Computed values

hexagonal lanthana
functional: PW91
V/N: 16.6 Å³/atom
measured: La2O3 (Ia-3): volume 18.62 Å³/atom (diffraction)

rock-salt lead telluride, biaxially strained by -1% in the (110) plane
functional: DFT (PBE)
V/N: 34.9 Å³/atom
measured: unstrained PbTe (Fm-3m): volume 33.73 Å³/atom (diffraction)

Zn5Ni5CaSr in Cmm2, no. 35, -1.5% [100] uniaxial strain
functional: DFT (LDA)
V/N: 14.5 Å³/atom

MnPd in R-3m
functional: PET-OMat-S (machine-learned potential)
remark: not the ground state
V/N: 15.1 Å³/atom
measured: MnPd (P4/mmm): volume 14.84 Å³/atom (diffraction)

Ga3In5Te3Se5 in Cm, no. 8, -3% [010] uniaxial strain
functional: PBE+D3(BJ)
V/N: 29.2 Å³/atom

wurtzite lithium chloride
functional: PET-OMAD-S+D3(BJ) (machine-learned potential)
V/N: 19.2 Å³/atom
measured: LiCl (Fm-3m): volume 17.00 Å³/atom (diffraction)

vacancy-ordered double perovskite rubidium hexabromostannate in Fm-3m, no. 225
functional: DFT (r2SCAN)
V/N: 34.5 Å³/atom

AlGaPSb in P3m1, no. 156
functional: PET-OMat-S (machine-learned potential)
V/N: 25.3 Å³/atom

NbTaZr2N4 in Pmm2, no. 25
functional: DFT (PBEsol)
V/N: 11.0 Å³/atom

LaScAl2N4 in R-3m
functional: DFT (PBEsol)
V/N: 11.1 Å³/atom

Nb3TaN4 in Pm, no. 6
functional: DFT (PBE)
V/N: 13.1 Å³/atom

L12-ordered PtFe3
functional: MEAM (force field)
V/N: 12.6 Å³/atom
measured: volume 12.97 Å³/atom (diffraction)

TiCu in P-6m2, at 7.5 GPa
functional: revPBE
V/N: 14.0 Å³/atom
measured: TiCu (P4/mmm) at ambient pressure: volume 14.08 Å³/atom (diffraction)

Sn4CdS2Te3 in I4mm, no. 107
functional: PET-MAD-S 1.6 (machine-learned potential)
V/N: 29.1 Å³/atom

LuH3O3 in P6_3, no. 173, biaxially strained by +3% in the (11-20) plane
functional: PET-MAD-S 1.6 (machine-learned potential)
V/N: 8.4 Å³/atom

InPS4 in I-4
functional: PET-OMAD-S+D3(BJ) (machine-learned potential)
V/N: 22.2 Å³/atom
measured: volume 23.87 Å³/atom (diffraction)